| Compound | Symmetry | Functional | Result | measured |
|---|---|---|---|---|
| double perovskite La₂MgTiO₆ | - | DFT-HSE06 | unit cell dimension a 5.538 Å; b 5.590 Å; c 9.599 Å; angle β between lattice vectors a and c 125.15 deg | a = 5.564 Å (powder XRD, on the paper's own axes) |
| half-Heusler HfPdSn | No. 216 | vdW-DF-cx | formation energy per atom -0.72 eV/atom | - |
| V₂CAs MAX phase | - | rVV10 | average volume per atom 12.2 Å³/atom | - |
| Re₂Al | No. 139 | DFT (LDA) | average volume per atom 13.8 Å³/atom | - |